Calculated properties

B3 AlAs, uniaxial [111] strain of +1.5%, laterally clamped
functional: DFT (PBEsol)
remark: without LO-TO splitting
highest phonon wavenumber at q = 0 (without LO–TO splitting): 349 cm-1
experiment: unstrained AlAs (zinc blende, F-43m): highest zone-centre phonon = 363 cm⁻¹ (Raman)

alpha-Zr [P63/mmc], +2% uniaxial strain along [11-20]
functional: DFT (PBE)
remark: without LO-TO splitting
highest phonon wavenumber at q = 0 (without LO–TO splitting): 148 cm-1

La₂PtAlSn₂ [Imm2]
functional: DFT (PBE)
remark: without LO-TO splitting
highest phonon wavenumber at q = 0 (without LO–TO splitting): 315 cm-1

Al2PSb [P-4m2]
functional: DFT (PBEsol)
remark: without LO-TO splitting
highest phonon wavenumber at q = 0 (without LO–TO splitting): 383 cm-1

InGaP₂ [P3m1], (0001) plane strained biaxially by +1.5%
functional: GFN1-xTB (tight binding)
remark: without LO-TO splitting
highest phonon wavenumber at q = 0 (without LO–TO splitting): 362 cm-1
experiment: unstrained InGaP2 (alloy, F-43m): highest zone-centre phonon = 372 cm⁻¹ (infrared transmission)

HfTi2Nb2N5 [R3m]
functional: MACE-MPA-0 (machine-learned potential)
remark: without LO-TO splitting
highest phonon wavenumber at q = 0 (without LO–TO splitting): 544 cm-1

Na₄PtPd [R-3m]
functional: PET-OMat-S (machine-learned potential)
remark: without LO-TO splitting
highest phonon wavenumber at q = 0 (without LO–TO splitting): 171 cm-1

fluorite ThO₂, strained +3.6% in shear between [001] and [110]
functional: PET-MAD-S 1.6 (machine-learned potential)
remark: without LO-TO splitting
highest phonon wavenumber at q = 0 (without LO–TO splitting): 443 cm-1
experiment: ThO2 (Fm-3m): highest zone-centre phonon = 466 cm⁻¹ (by Raman spectroscopy, on a single crystal)

SnSi₄Ge₅ [I-4m2]
functional: DFT (PBE)
remark: without LO-TO splitting
highest phonon wavenumber at q = 0 (without LO–TO splitting): 385 cm-1

LaZrC₄ [C2/m]
functional: SevenNet-0 (machine-learned potential)
remark: doubtful: it relaxed to a cell whose proportions differ from the given one's by over 8%; without LO-TO splitting
highest phonon wavenumber at q = 0 (without LO–TO splitting): 1587 cm-1

Sr₂AsF [P4/mmm], (001) plane strained biaxially by -3%, remaining dimensions unchanged
functional: SevenNet-l3i5 (machine-learned potential)
remark: without LO-TO splitting
highest phonon wavenumber at q = 0 (without LO–TO splitting): 265 cm-1

wurtzite AlN [P63mc]
functional: PET-MAD-S 1.6 (machine-learned potential)
remark: without LO-TO splitting
highest phonon wavenumber at q = 0 (without LO–TO splitting): 733 cm-1
experiment: AlN (F-43m): highest zone-centre phonon = 646 cm⁻¹ (film, infrared spectroscopic ellipsometry)

SnTiSi₂O₈ [Cmmm]
functional: rigid-ion Morse (force field)
remark: without LO-TO splitting
highest phonon wavenumber at q = 0 (without LO–TO splitting): 949 cm-1

1T-PtTe₂
functional: r²SCAN+rVV10
remark: without LO-TO splitting
highest phonon wavenumber at q = 0 (without LO–TO splitting): 169 cm-1

TiNbS₄ [I4₁/a]
functional: PET-OMat-S (machine-learned potential)
remark: without LO-TO splitting
highest phonon wavenumber at q = 0 (without LO–TO splitting): 399 cm-1

CuSnO₂ [P4mm]
functional: vdW-DF-cx
remark: doubtful: it relaxed to a cell whose proportions differ from the given one's by over 8%; without LO-TO splitting
highest phonon wavenumber at q = 0 (without LO–TO splitting): 526 cm-1